{"formula": "K2Te3", "sg": "Pnma", "case": "+1.2% shear strain between [010] and [001]", "xc": "PET-OMat-S (machine-learned potential)", "energy relative to the unstrained cell [meV/atom]": 0.110, "shear stress [GPa]": 0.068}
{"formula": "ordered RuGe0.5Si0.5", "sg": "P2_1, #4", "case": "uniaxially strained by +0.75% along [010]", "xc": "PBE", "longest distance from Ru to its first shell of neighbours [Å]": 2.988, "mean transverse strain [%]": -0.270}
{"formula": "fcc copper", "observed": "shear modulus = 44 GPa (fcc), Young's modulus = 120 GPa (293 K, soft), C11 = 167 GPa (fcc, 300 K, electromagnetic acoustic resonance), C12 = 121 GPa (single crystal, 300 K)", "xc": "LAK", "density of states within about 0.2 eV of the Fermi level [states/eV per atom]": 0.290, "mean Fermi velocity [10⁵ m/s]": 11.45, "shear modulus (Hill average) [GPa]": 53.62, "Young's modulus (Hill average) [GPa]": 142.9, "elastic constant C11 [GPa]": 171.6, "elastic constant C12 [GPa]": 128.0}
{"formula": "K2SnTe3", "sg": "Cmce, #64", "case": "(010) biaxial strain, ε = -2.25%", "xc": "PBE", "longest distance from Sn to its first shell of neighbours [Å]": 2.860, "strain normal to the (010) plane [%]": 1.374}
{"formula": "SiGeCO6", "sg": "P2, #3", "xc": "HSE06@PBE", "theoretical band gap [eV]": 6.20}
{"formula": "Ni3AgCu2Bi2", "sg": "Pmm2, #25", "case": "uniaxially strained by -2.4% along [010]", "xc": "PBE", "lattice constant a [Å]": 4.249, "lattice constant b [Å]": 5.813, "lattice constant c [Å]": 5.262, "density [g/cm³]": 10.59, "mean distance to the nearest neighbour [Å]": 2.620, "shortest distance from Cu to its first shell of neighbours [Å]": 2.508}
{"formula": "In7As3PSb3", "sg": "P1, #1", "xc": "PBEsol", "remark": "doubtful: it includes the strain energy of another functional's geometry", "energy of formation [eV/atom]": -0.12}
{"formula": "Hf3NbN4", "sg": "C2/m", "case": "+1.2% biaxial strain in the (010) plane", "xc": "PBEsol", "lattice constant a [Å]": 10.57, "lattice constant b [Å]": 3.128, "lattice constant c [Å]": 5.583, "density [g/cm³]": 12.52, "mean distance to the nearest neighbour [Å]": 2.226, "shortest distance from N to its first shell of neighbours [Å]": 2.215}
{"formula": "K2TaNbO6", "sg": "P4mm", "case": "+0.75% uniaxial strain along [100]", "xc": "HSE06@PBE", "theoretical smallest direct gap [eV]": 4.238}
{"formula": "La3Ge7", "sg": "Cmmm, #65", "xc": "PBE", "density of states within about 0.2 eV of the Fermi level [states/eV per atom]": 0.480}
{"formula": "18H-SiC", "sg": "P3m1", "observed": "SiC (R3m): volume = 10.36 Å³/atom (diffraction)", "xc": "PET-OMat-S+D3(BJ) (machine-learned potential)", "volume [Å³/atom]": 10.3}
{"formula": "ordered Mg0.5Hg1.5GeSe4", "sg": "C2, #5", "xc": "PBE", "lattice constant a [Å]": 8.228, "lattice constant b [Å]": 11.54, "lattice constant c [Å]": 8.232, "density [g/cm³]": 5.960, "mean distance to the nearest neighbour [Å]": 2.492, "β of the conventional cell [°]": 90.00}
{"formula": "ordered AlSe0.625S0.375", "sg": "Pm, #6", "case": "(001) biaxial strain, ε = +1.6%", "xc": "optB88-vdW", "hole mass (harmonic mean over directions) [m_e]": 0.461}
{"formula": "MnTe", "sg": "P63/mmc", "case": "+1% uniaxial strain along [11-20]", "observed": "MnTe (P63/mmc): ordered moment = 4.62 μB (for Mn, at 2 K, by neutron diffraction, on a single crystal)", "xc": "LDA", "remark": "not the ground state", "density of states within about 0.2 eV of the Fermi level [states/eV per atom]": 1.264, "mean Fermi velocity [10⁵ m/s]": 2.749, "spin polarisation near the Fermi level [%]": -48.34, "largest spin moment on one atom [μB]": 3.176}
{"formula": "AuScCl4", "sg": "C2/m, #12", "xc": "LDA", "theoretical band gap [eV]": 0.99}
{"formula": "Na4Cd2CS2", "sg": "P4/mmm, #123", "xc": "LDA", "remark": "doubtful: it includes the strain energy of another functional's geometry", "energy of formation [eV/atom]": -0.12}
{"formula": "C15 ScIr2", "sg": "Fd-3m, #227", "case": "(110) biaxial strain, ε = +1.6%", "observed": "unstrained ScIr2 (Fd-3m): volume = 16.53 Å³/atom (diffraction)", "xc": "PBE", "volume [Å³/atom]": 17.3}
{"formula": "ordered Sn0.5Si0.5O2", "sg": "Cmmm, #65", "case": "(001) biaxial strain, ε = -1.5%", "xc": "rigid-ion Morse (force field)", "volume [Å³/atom]": 9.9}
{"formula": "BiAlO3", "sg": "R3m", "case": "at 5 GPa", "xc": "PBEsol+D3(BJ)", "mean electron mass [m_e]": 0.27}
{"formula": "ordered Zn0.5Cd0.5GeO3", "sg": "R3, #146", "xc": "PBE", "remark": "doubtful", "lattice constant c [Å]": 14.65, "mean distance from the Zn site to its 6 nearest neighbours [Å]": 2.246}
{"formula": "B4Si", "sg": "R-3m", "observed": "formation enthalpy = -86.56 kJ/mol (298 K)", "xc": "PET-OMat-S (machine-learned potential)", "energy of formation [eV/atom]": 0.25}
{"formula": "Co2AgAl2", "sg": "I4/mmm, #139", "xc": "LAK", "net moment [μB/atom]": 0.59}
{"formula": "molybdenum mononitride (MoN)", "sg": "P6_3/mmc, #194", "observed": "MoN (hexagonal): density = 9.18 g/cm³ (theoretical density)", "xc": "PBE", "lattice constant a [Å]": 2.858, "lattice constant c [Å]": 11.39, "density [g/cm³]": 9.064, "mean distance to the nearest neighbour [Å]": 2.164, "shortest distance from N to its first shell of neighbours [Å]": 2.148, "longest distance from N to its first shell of neighbours [Å]": 2.211}
{"formula": "scheelite zirconium germanate", "case": "+2.4% biaxial strain in (110), no Poisson relaxation", "xc": "PBEsol", "mean distance to the nearest neighbour [Å]": 1.855, "shortest distance from O to its first shell of neighbours [Å]": 1.796, "longest distance from O to its first shell of neighbours [Å]": 1.803}
{"formula": "PdHg2Zn", "sg": "Pmm2, #25", "xc": "optB88-vdW", "volume [Å³/atom]": 19.3}
{"formula": "Pt2Cu3Al5", "sg": "P4/mmm, #123", "xc": "PET-OMat-S (machine-learned potential)", "bulk modulus [GPa]": 137}
{"formula": "Pb2TiRuO6", "sg": "Pmm2, #25", "case": "(001) biaxial strain, ε = +1.6%", "xc": "PBE", "longest distance from Pb to its first shell of neighbours [Å]": 3.125, "strain normal to the (001) plane [%]": -1.662}
{"formula": "PbHg2Zn2O5", "sg": "C2/m, #12", "xc": "PBEsol", "remark": "doubtful: it includes the strain energy of another functional's geometry", "energy of formation [eV/atom]": -0.73}
{"formula": "wurtzite lithium fluoride", "observed": "LiF (Fm-3m): band gap = 13.6 eV (direct)", "xc": "HSE06", "theoretical smallest direct gap [eV]": 10.21}
{"formula": "LiGaF4", "sg": "R-3m, #166", "case": "keeping the LiInF4 lattice", "xc": "HSE06@PBE", "theoretical band gap [eV]": 5.70}
{"formula": "NbReS2Se2", "sg": "P-6m2", "case": "+1% uniaxial strain along [1-100]", "xc": "r²SCAN+D3(BJ)", "volume [Å³/atom]": 20.0}
{"formula": "TaNbN2", "sg": "P3m1", "case": "at 10 GPa", "xc": "PBEsol", "volume [Å³/atom]": 12.3}